Within PBEsol, a sheet of TaSn3Se8 (+3% biaxial strain in its plane) is found to have an energy relative to the unstrained cell of 16.69 meV/atom and a mean in-plane stress, positive in tension of 2.015 N/m.
MnMoCN (P-6m2) (+2.25% shear strain between [0001] and [1-100]) was studied in PBE, where its density of states within about 0.2 eV of the Fermi level equals 0.650 states/eV per atom, its spin polarisation near the Fermi level equals -9.92 % and its largest spin moment on one atom equals 2.399 μB.
L21 VMn2Al was studied in WC (remark: doubtful), where its density of states within about 0.2 eV of the Fermi level equals 0.714 states/eV per atom, its mean Fermi velocity equals 2.237 10⁵ m/s, its spin polarisation near the Fermi level equals -91.05 % and its largest spin moment on one atom equals 1.298 μB. When it is measured, the ordered moment is 1.5 μB (L21, for Mn, 298 K, neutron powder diffraction).
HfTiCu2Ge2 (Cmmm) was studied in PBE, where its density of states within about 0.4 eV of the Fermi level equals 0.379 states/eV per atom and its energy relative to the I4mm order equals 0.355 meV/atom.
Within rev-vdW-DF2, W4SSe7 (P3m1) (+2.4% biaxial strain in the (0001) plane) is found to have a lattice constant a of 3.364 Å, a lattice constant c of 25.75 Å, a density of 8.690 g/cm³, a mean distance to the nearest neighbour of 2.541 Å, a shortest distance from Se to its first shell of neighbours of 2.558 Å and a longest distance from Se to its first shell of neighbours of 2.566 Å.
MgH4O2Cl2 (C2/m) was studied in PBE (remark: without LO-TO splitting), where its top optical phonon equals 3491 cm-1.
Within PBE, Ba2ZrSnO6 (P4/mmm) is found to have a density of 6.500 g/cm³, a mean distance to the nearest neighbour of 2.270 Å, a lattice constant a of 5.927 Å, a lattice constant c of 4.222 Å and a mean distance from the Sn site to its 5 nearest neighbours of 2.094 Å.
zinc-blende Si0.5Ge0.5 (F-43m) (-1% biaxial strain in the (001) plane) was studied in GW (G₀W₀@LDA), where its computed band gap equals 0.87 eV. As measured, Si0.5Ge0.5 (alloy, amorphous) has an optical gap of 1.45 eV (film, hydrogenated a-Si,Ge:H, about 50 at.% Ge, glow discharge, Tauc plot).
CaMnPb (P4/nmm) was studied in LAK (remark: not the ground state), where its density of states within about 0.2 eV of the Fermi level equals 0.578 states/eV per atom, its spin polarisation near the Fermi level equals -48.68 % and its largest spin moment on one atom equals 4.120 μB.
Ba4InNbO8 (C2/m) (at 12 GPa) was studied in PBE, where its volume equals 15.5 Å³/atom.
Within LDA, Al3NPAs (P3m1) is found to have a volume of 17.2 Å³/atom.
Hf2ZrS6 (C2/m) was studied in LDA (remark: doubtful), where its mean electron mass equals 0.53 m_e.
RuCoPdSi6 (P3m1) was studied in PET-OMat-S (machine-learned potential), where its volume equals 14.7 Å³/atom.
NaMnAsO4 (Pnma) was studied in SevenNet-0 (machine-learned potential) (remark: not the ground state), where its volume equals 13.4 Å³/atom. In experiments on it, the volume is 12.76 Å³/atom (diffraction).
Within LDA, AlB5N6 (Amm2) (remark: doubtful: it includes the strain energy of another functional's geometry) is found to have an energy of formation of -1.44 eV/atom.
ZrTiNi2Si4 (Pm) (+4.5% biaxial strain in the (010) plane, other dimensions held) was studied in LDA, where its density of states within about 0.2 eV of the Fermi level equals 0.360 states/eV per atom, its energy relative to the unstrained cell equals 52.40 meV/atom and its mean in-plane stress, positive in tension equals 12.76 GPa.
Within PBEsol, InGaAlP3 (P3m1) is found to have a volume of 21.9 Å³/atom.
TiMo3S4Se4 (Pm) was studied in PBE+D3(BJ), where its density of states within about 0.4 eV of the Fermi level equals 0.297 states/eV per atom.
ordered Mg0.75Zn0.25O (Pm-3m) was studied in r2SCAN (remark: doubtful: it includes the strain energy of another functional's geometry), where its energy relative to the Cmmm structure equals -1.48 meV/atom.
NbMoPt4Si6 (Pm) was studied in PBE, where its energy of formation equals -0.63 eV/atom.
Within PBEsol, ordered Sn0.5Ge0.5O2 (Cmmm) is found to have an energy of formation of -1.72 eV/atom.
ordered Hf0.5Zr0.5O2 (Pmmn) (-1.6% uniaxial strain along [100]) was studied in PBEsol, where its longest distance from Zr to its first shell of neighbours equals 2.081 Å and its mean transverse strain equals 0.563 %.
ZrMoN2 (P-3m1) was studied in PBE, where its density of states within about 0.2 eV of the Fermi level equals 0.323 states/eV per atom and its mean Fermi velocity equals 3.482 10⁵ m/s.
A 2D sheet of Bi2Se2Te (+1.5% biaxial strain in its plane) was studied in r2SCAN, where its electron affinity equals 5.00 eV.